Calculated properties

Compound	Symmetry	Case	Theory	Remark	Result	observed
Ti4WCo3	P4/mmm	-	r²SCAN	-	energy of formation -0.2 eV per atom	-
Cu2HgSiS4	Pc	+1.5% shear strain between [001] and [010]	r²SCAN	-	energy relative to the unstrained cell 0.370 meV/atom; shear stress 0.411 GPa	-
Sc4In2GaN7	R3m	-	PET-MAD-S 1.6+D3(BJ) (machine-learned potential)	-	elastic constant C44 112.1 GPa; Poisson's ratio (Hill average) 0.251; longitudinal speed of sound in a polycrystal 7.886 km/s; transverse speed of sound in a polycrystal 4.549 km/s; elastic Debye temperature 671.7 K	-
InS	Pnnm	-	GLLB-SC	doubtful: the result may owe much to the strain of another method's geometry	computed band gap 2.5 eV	band gap 1.9 eV (orthorhombic)
Ta4NbWC3	P3m1	-	GGA-PBEsol	-	resistivity at 300 K 17 μΩ cm	-
CdZn2Se2S	Cc	-	PET-MAD-S 1.6 (machine-learned potential)	-	shear modulus (Hill average) 24.88 GPa; Young's modulus (Hill average) 65.61 GPa; highest zone-centre vibration of the computed cell 301.9 cm⁻¹; energy of mixing from CdZn2Se3 and CdZn2S3 in the Cc structure 0.735 meV/atom; Poisson's ratio (Hill average) 0.319; longitudinal speed of sound in a polycrystal 4.279 km/s	-
HfSnS4	I-4	-	r²SCAN+rVV10	-	hole mass (harmonic mean over directions) 1.206 m_e	-
HfAu2Al	P63/mmc	-	GGA-PBEsol	-	elastic constant C33 254.4 GPa; elastic constant C44 58.82 GPa; Poisson's ratio (Hill average) 0.340; longitudinal speed of sound in a polycrystal 4.100 km/s; transverse speed of sound in a polycrystal 2.017 km/s; elastic Debye temperature 257.7 K	-
HfIn2Ga	I-4m2	-	OFR2	-	density of states within about 0.2 eV of the Fermi level 0.319 states/eV per atom; mean Fermi velocity 7.072 10⁵ m/s	-
PbSnS2	R-3m	-	r²SCAN+rVV10+SOC	-	energy of formation -0.5 eV per atom	-
BeCN2	I-4m2	-	GGA-PBEsol	-	lowest optical phonon at the zone centre (negative if imaginary) 358.8 cm⁻¹; mean electronic relative permittivity 3.731; long-wavelength refractive index (mean over directions) 1.931; birefringence (extraordinary less ordinary index) 0.709	-
Cu2HfP2	P-3m1	at 4 GPa	r²SCAN	-	density of states within about 0.2 eV of the Fermi level 0.106 states/eV per atom	-
cubic GeTe	Fm-3m	-	DFT-LDA	-	volume 25 Å³ per atom	volume 26.81 Å³/atom (diffraction)
NbSi2C3	I-4m2	-	HSE	doubtful: it includes the strain energy of another functional's geometry	energy of formation 0.1 eV per atom	-
1T-NbTe2	-	-	rev-vdW-DF2	-	lowest optical phonon at the zone centre (negative if imaginary) 106.5 cm⁻¹	-
Mg2Cd2HgTe5	R3m	at 1.5 GPa	GGA-PBEsol	-	computed smallest direct gap 0.603 eV	-